First-principles data

## orthorhombic ordered Zr0.5Ti0.5Si [#26]
PBEsol results
volume: 16.0 A^3/atom

## MgTiO3 [I4/mcm], at 6 GPa
MACE-MPA-0 (machine-learned potential) results
volume: 10.4 A^3/atom
expt.: MgTiO3 (R-3) at ambient pressure: volume 10.26 Å³/atom (diffraction)

## monoclinic NbHfS4 [#10], under 1 GPa
LDA results
volume: 18.6 A^3/atom

## orthorhombic EuAg6In6 [#71]
PBE+U results
volume: 22.1 A^3/atom

## trigonal BaAlGeH [#156], uniaxially strained by -1.5% along [0001]
r2SCAN results
volume: 21.4 A^3/atom
expt.: unstrained BaAlGeH (P3m1): volume 21.32 Å³/atom (300 K, diffraction)

## orthorhombic DyCo2AsP [#63]
PBE results
volume: 15.8 A^3/atom

## Ru2Cu [Fm-3m]
MS2 results
volume: 14.5 A^3/atom

## NaAgO [P4/nmm]
SevenNet-l3i5 (machine-learned potential) results
volume: 15.3 A^3/atom
expt.: NaAgO (I-4m2): volume 17.37 Å³/atom (diffraction)